Calculated properties

[DFT-PBEsol] hexagonal tungsten carbide in P-6m2, #187, on the lattice of WN: DOS near EF (about ±0.2 eV) = 0.131 states/eV per atom
[PBE+D3(BJ)] InSbSeTe2 in P21/m, #11: cell volume per atom = 29 Å³/atom
[MACE-MPA-0 (machine-learned potential)] Pb2SiC in R3m, #160 (remark: doubtful: it relaxed to a cell whose proportions differ from the given one's by over 8%): E_f = 0.7 eV atom⁻¹
[DFT-PBE] Co3Pt2Ni3 in Pm, #6: total magnetic moment per atom = 1.0 μB per atom
[DFT (LDA)] GeTe in F-43m: DOS near EF (about ±0.4 eV) = 0.301 states/eV per atom, total energy with respect to the NaCl-type structure = 360.9 meV/atom
[GLLB-SC] zinc blende cadmium telluride in F-43m, #216, -2.4% uniaxial strain along [110]: directionally averaged hole effective mass (harmonic mean) = 0.202 m_0 [experimental value: unstrained CdTe (zincblende, F-43m): hole mass = 0.66 m_e (77 K)]
[RPBE] rock salt indium nitride in Fm-3m, #225, +1.6% biaxial strain in the (001) plane: elastic strain energy = 4.854 meV/atom, mean in-plane stress (negative in compression) = 3.261 GPa
[PBE+U] CsRb2Mn3F9 in P63/mmc: cell parameter a = 6.225 Å, unit-cell edge length c = 15.24 Å
[SevenNet-l3i5 (machine-learned potential)] layered perovskite Sr2MoO4, +0.8% biaxial strain in the (100) plane: cell volume per atom = 15 Å³/atom
[DFT (r2SCAN)] Co4HfZrSi4 in P4/mmm, +1.2% uniaxial strain along [110]: DOS near EF (about ±0.2 eV) = 0.474 states/eV per atom, elastic strain energy = 1.870 meV/atom, uniaxial stress (+ tensile, − compressive) = 3.764 GPa
[DFT (r2SCAN)] AgTlSe in Pnma, #62, on the lattice of AgTlTe: average nearest-neighbour interatomic distance = 2.925 Å, average distance from the Se site to its 4 nearest neighbors = 2.918 Å
[WC] PdMnO2 in P4/mmm, #123: total magnetic moment per atom = 0.0 μB per atom
[DFT (LDA)] ZnSnO2 in P4mm, #99: theoretical direct gap Eg,dir = 1.764 eV
[r2SCAN+rVV10] GeGa2Sb2S7 in P3m1, #156: density ρ = 4.458 g/cm3, average nearest-neighbour interatomic distance = 2.554 Å, cell parameter a = 3.717 Å, unit-cell edge length c = 21.17 Å, d_avg (S site to first-shell neighbours) = 2.641 Å
[PBE+rVV10L] delta-hafnium nitride: DOS near EF (about ±0.2 eV) = 0.309 states/eV per atom, ⟨vF⟩ = 10.71 10⁵ m/s
[LAK] Pb3Ge13 in P3m1, +1.5% shear strain between [1-100] and [0001]: DOS near EF (about ±0.4 eV) = 0.128 states/eV per atom
[PET-OMat-S (machine-learned potential)] RuNiAl2 in P4/mmm, #123, +1.6% uniaxial strain along [001]: elastic strain energy = 2.280 meV/atom, uniaxial stress (+ tensile, − compressive) = 3.405 GPa
[DFT-PBE] TiSO5 in Pnma, #62, -1.6% biaxial strain in the (100) plane: cell parameter a = 11.32 Å, b lattice parameter = 5.219 Å, unit-cell edge length c = 6.543 Å, density ρ = 2.747 g/cm3, average nearest-neighbour interatomic distance = 1.564 Å, minimum first-shell distance around S = 1.468 Å [experimental value: TiSO5 (Pnma): a = 10.953, b = 5.152, c = 6.426 Å (298 K, diffraction, on the paper's own axes); unstrained TiSO5 (phase not stated): density = 2.96 g/cm³]
[AM05] Zn2SSe in R3m: cell volume per atom = 21 Å³/atom
[PET-MAD-S 1.6 (machine-learned potential)] Mo4Ag in Fmmm, +1.5% uniaxial strain along [010]: elastic strain energy = 2.203 meV/atom, uniaxial stress (+ tensile, − compressive) = 2.987 GPa
[SevenNet-l3i5+D3(BJ) (machine-learned potential)] YScTa2O8 in P2: G_Hill = 52.52 GPa, polycrystalline Young's modulus (Hill) = 139.2 GPa, ν (Hill average) = 0.325, isotropic aggregate VP = 5.372 km/s, transverse wave speed cT in a polycrystalline solid = 2.737 km/s, θD from the mean sound velocity = 395.4 K
[DFT-PBE] KTlCl2 in P-3m1: wavenumber of the lowest-lying optical phonon at the Brillouin zone centre (negative if imaginary) = 43.84 cm-1
[DFT-PBEsol] zinc metastannate in C2/m, #12: electron effective mass m* = 0.17 m_0
[PET-OMAD-S (machine-learned potential)] HgCdSe2 in P3m1, #156: C44 = 11.54 GPa, ν (Hill average) = 0.379, isotropic aggregate VP = 3.156 km/s, transverse wave speed cT in a polycrystalline solid = 1.395 km/s, θD from the mean sound velocity = 153.5 K
[DFT-PBE] WMoS4, two-dimensional (2D) nanosheet, -1% uniaxial strain in its plane, at right angles to a shortest lattice vector: electron effective mass m* = 0.40 m_0
[DFT-PBEsol] nonacobalt octasulfide in Fm-3m, #225, -2% uniaxial strain along [001]: DOS near EF (about ±0.4 eV) = 0.394 states/eV per atom, elastic strain energy = 3.883 meV/atom, uniaxial stress (+ tensile, − compressive) = -4.698 GPa
[DFT-PBE] PbZrS3 in Pnma, #62, -1.2% biaxial strain in the (010) plane: first-shell S bond distance (max.) = 2.918 Å, out-of-plane strain ε⊥ for the (010) orientation = 0.361 %
[DFT-PBEsol] stannite copper cobalt tin selenide, +1.2% biaxial strain in the (110) plane: out-of-plane strain ε⊥ for the (110) orientation = -1.215 %
[DFT (r2SCAN)] BiSbS3, two-dimensional (2D) nanosheet (remark: doubtful): electron affinity (EA) = 5.3 eV
[DFT (r2SCAN)] MgVAsO6 in Cm, #8, +1.5% uniaxial strain along [001]: cell parameter a = 9.484 Å, b lattice parameter = 3.582 Å, unit-cell edge length c = 6.677 Å, density ρ = 3.705 g/cm3, average nearest-neighbour interatomic distance = 1.735 Å, minimum first-shell distance around As = 1.652 Å
[DFT-PBE] BaCaZr2O6 in Imm2, -2.25% uniaxial strain along [100]: cell volume per atom = 14 Å³/atom
[DFT-PBE] Rb2PtC2 in P-3m1, #164, on the lattice of K2PtC2 (remark: doubtful): mean high-frequency relative permittivity = 6.789, direction-averaged n(0) = 2.606